{"compound": "double perovskite Ca2FeTaO6", "method": "r²SCAN+U", "atomic volume [Å^3/atom]": 11.7}
{"compound": "Ag2BiO3", "space_group": "Pnn2", "expt.": "volume = 15.10 Å³/atom (diffraction)", "method": "r²SCAN+rVV10", "atomic volume [Å^3/atom]": 15.0}
{"compound": "MnGa2O4", "space_group": "Fd-3m", "method": "hybrid DFT (HSE06)", "atomic volume [Å^3/atom]": 10.7}
{"compound": "Y3Tl", "space_group": "Pm-3m", "method": "DFT (r2SCAN)", "atomic volume [Å^3/atom]": 28.9}
{"compound": "Zr3Al3C5", "space_group": "P63/mmc", "method": "DFT (PBEsol)", "atomic volume [Å^3/atom]": 12.0}
{"compound": "LaTe3", "space_group": "Cmcm", "method": "r²SCAN+rVV10", "atomic volume [Å^3/atom]": 32.3}
{"compound": "Mg7Hg8ZnO16", "space_group": "C2/m", "method": "r²SCANh", "atomic volume [Å^3/atom]": 13.2}
{"compound": "Sc4As3Se", "space_group": "Cmmm", "method": "DFT (r2SCAN)", "atomic volume [Å^3/atom]": 20.4}
{"compound": "Ta2Pd5Pt5", "space_group": "C2/m", "method": "DFT (r2SCAN)", "atomic volume [Å^3/atom]": 15.3}
{"compound": "Ta7S12", "space_group": "P-31m", "method": "r²SCAN+rVV10", "atomic volume [Å^3/atom]": 18.4}
{"compound": "ordered In0.75Al0.25P", "space_group": "P-43m", "method": "r²SCANh", "atomic volume [Å^3/atom]": 24.1}
{"compound": "CsPbIBr2", "space_group": "P4/mbm", "method": "r²SCAN+rVV10", "atomic volume [Å^3/atom]": 41.5}
{"compound": "Hf3Se", "space_group": "Cmcm", "method": "r²SCAN+rVV10", "atomic volume [Å^3/atom]": 19.8}
{"compound": "Sc5Te4", "space_group": "I4/m", "method": "DFT (r2SCAN)", "atomic volume [Å^3/atom]": 27.2}
{"compound": "ordered Pb9Zr0.5Ti0.5O11", "space_group": "I4", "method": "HSE06+D3", "atomic volume [Å^3/atom]": 17.7}
{"compound": "LuInO3", "space_group": "Ibca", "method": "r²SCAN+rVV10", "atomic volume [Å^3/atom]": 13.4}
{"compound": "La2Pt3CuSi4", "space_group": "P-4m2", "method": "DFT (r2SCAN)", "atomic volume [Å^3/atom]": 18.1}
{"compound": "Zr3In2N", "space_group": "P4132", "method": "DFT (r2SCAN)", "atomic volume [Å^3/atom]": 18.3}
{"compound": "ordered Sn0.0625Si0.9375S2", "space_group": "I-4", "method": "B3LYP", "atomic volume [Å^3/atom]": 24.4}
{"compound": "WIr2", "space_group": "Cmcm", "method": "DFT (r2SCAN)", "atomic volume [Å^3/atom]": 14.6}
{"compound": "Zr5NbC6", "space_group": "C2/m", "method": "DFT (LDA)", "atomic volume [Å^3/atom]": 12.2}
{"compound": "V12RhGe3", "space_group": "Fm-3", "method": "DFT (r2SCAN)", "atomic volume [Å^3/atom]": 13.3}
{"compound": "CaZnF4", "space_group": "I41/a", "expt.": "volume = 13.00 Å³/atom (diffraction)", "method": "hybrid DFT (HSE06)", "atomic volume [Å^3/atom]": 13.0}
{"compound": "AgZn3GaS5", "space_group": "C2221", "method": "DFT (r2SCAN)", "atomic volume [Å^3/atom]": 20.3}